r2SCAN predicts that PrNi3 (space group R-3m) has a density of 8.82 g/cm³, an energy above competing phases of 5 meV/atom and a states at Fermi level of 0.73 per eV per atom.
r2SCAN gives Al$_{31}$Sn (space group Pm$\bar{3}$m) a theoretical band gap of 0.00 eV.
the study of a defect (r2SCAN, against HSE06's band edges, with one trapped carrier's self-interaction removed) predicts that Na$_{i}$ in Sr$_2$Hf$_3$O$_8$ (space group C2/m) has a defect's formation energy in mid-gap, under the growth that favours it of -0.79 eV and an interstitial's formation energy in mid-gap, from its element of -0.79 eV.
r2SCAN gives Er2FeCo2 (space group Cmce) a formation energy of -0.13 eV per atom.
r2SCAN predicts that NiGe$_2$ (nickel digermanide) (space group I4/mcm) has a density of 7.88 g/cm³, a cohesive energy of 4.12 eV/atom and a states at Fermi level of 0.46 per eV per atom.
G0W0@r2SCAN (with r2SCAN's spin-orbit coupling added) predicts that CaGe$_3$Se$_4$ (space group Pm) has a theoretical least direct gap by G0W0 with spin-orbit coupling of 0.98 eV and a theoretical excess of the least direct gap over the band gap by G0W0 with spin-orbit coupling of 0.00 eV.
HSE06+D3 gives PrSc15In16S48 (space group P1) (remark: 4f levels left out) a theoretical band gap of 2.62 eV.
PBEsol predicts that Ca7GeRu16O48 (space group Cm) has a net magnetic moment of 0.00 μB per atom.
r2SCAN predicts that a (11$\bar{2}$0) slab of Mn$_3$Fe$_2$ (space group R$\bar{3}$m) has a work function of 3.84 eV.
r2SCAN gives a (010) slab of AgZnInTe$_3$ (space group C222$_1$) a surface energy of 0.33 J/m².
PBEsol ΔSCF, scaled to measurement gives Y$_2$O$_2$(O$_2$) (space group C2/m) an estimated energy of Ce³⁺'s lowest 4f-5d absorption of 2.96 eV.
r2SCAN+U+rVV10 predicts that PdV$_2$O$_6$ (space group P4$_2$/mnm) has a net magnetic moment of 0.00 μB per atom.
r2SCAN gives 27R-carborundum a density of 3.22 g/cm³, an energy above competing phases of -299 meV/atom and a cohesive energy of 6.44 eV/atom. When it is measured, the density is 3.21 g/cm³ (27R). When SiC (phase not stated) is measured, the cohesive energy is 1183 kJ/mol, or 6.13 eV per atom.
r2SCAN gives Bi$_2$Cu$_5$B$_4$O$_{14}$ (space group P$\bar{1}$) a shear modulus of 33 GPa and a Young's modulus of 84 GPa.
r2SCAN gives a (100) slab of Zr$_5$Ge$_2$Bi$_2$ (space group Cmce) a surface energy of 0.66 J/m².
r2SCAN+rVV10 gives a ($\bar{1}$11) slab of PbCuAsO$_4$ (space group P$\bar{1}$) a surface energy of 0.52 J/m².
r2SCAN gives neutral V$_{O}$ in KNa$_2$CuO$_2$ (space group I4mm) (O-rich) a formation energy of 4.65 eV.
r2SCAN+rVV10 gives the (11-1) surface of Ag2Al2Te3Se (space group C2) a surface energy of 0.44 J/m².
r2SCAN predicts that a (100) slab of HfZr$_3$CN$_3$ (space group Pm$\bar{3}$m) has an adsorption energy of whole CH4 in r2SCAN of -0.11 eV.
r2SCAN gives Cu$_2$GaBS$_4$ (space group I$\bar{4}$) a density of 4.29 g/cm³, an energy above competing phases of 9 meV/atom and a cohesive energy of 4.13 eV/atom.
r2SCAN+U gives a (11$\bar{2}$6) slab of MgFe$_2$Ti$_2$Sn(PO$_4$)$_6$ (space group R3) (remark: perhaps lowered by a distortion) a surface energy of 0.61 J/m².
r2SCAN gives TbPt4Ag (space group F-43m) a volume of 17.7 Å³ per atom.
HSE06 predicts that ordered SbTe$_{0.5}$S$_{2.5}$ (space group Cmcm) has a theoretical band gap of 0.74 eV.
HSE06 gives Ho$_2$O$_2$S (holmium oxysulfide) (space group P$\bar{3}$m1) (remark: 4f levels left out) a theoretical least direct gap of 4.32 eV.